Simulation summary

1. BaHfO7Ti2 in Imma: DFT-HSE06 computed smallest direct gap 4.086 eV
2. clinopyroxene GeMgO3, under an applied pressure of 1.5 GPa: HSE06@PBE computed smallest direct gap 4.349 eV [measured: GeMgO3 (Pbca) at ambient pressure: optical gap = 5.68 eV (polycrystal, 295 K, diffuse reflectance)]
3. ordered WSe0.5Te1.5 in P3m1: GW (G0W0@PBEsol) computed smallest direct gap 1.281 eV
4. berndtite (S2Sn) in P-3m1, +4.5% shear, axes [11-20] and [1-100]: GW (G0W0@PBE) computed smallest direct gap 2.574 eV [measured: unstrained S2Sn (P-3m1): smallest direct gap = 2.88 eV (optical measurement)]
5. YTaBr7Cl in P1: r²SCANh computed smallest direct gap 2.399 eV
6. chalcopyrite MgSiAs2 in I-42d: DFT (LDA) computed smallest direct gap 1.050 eV [measured: band gap = 1.83 eV]
7. BaO3Ti in I4/m: DFT-HSE06 computed smallest direct gap 4.006 eV [measured: BaO3Ti (tetragonal, P4mm): smallest direct gap = 3.05 eV (single crystal, 298 K, from k^2 extrapolation, optical absorption edge)]
8. ordered Cd0.5Zn0.5S in P3m1, uniaxial strain ε = -3.6% along [0001]: DFT (LDA) computed smallest direct gap 1.633 eV
9. ordered Sn0.0625Ge0.0625Si0.875 in P-4m2: DFT-PBEsol computed smallest direct gap 0.194 eV
10. ordered Cd0.25Zn0.75Te in Amm2, uniaxial strain ε = +0.8% along [001]: HSE06@PBE computed smallest direct gap 1.603 eV
11. S3SeSnZr in P3m1: GW (G0W0@PBE) computed smallest direct gap 2.042 eV
12. ordered Ga0.5Al0.5N in P3m1, biaxial ε_∥ = +1.2%, (0001) plane: HSE06@PBE computed smallest direct gap 3.758 eV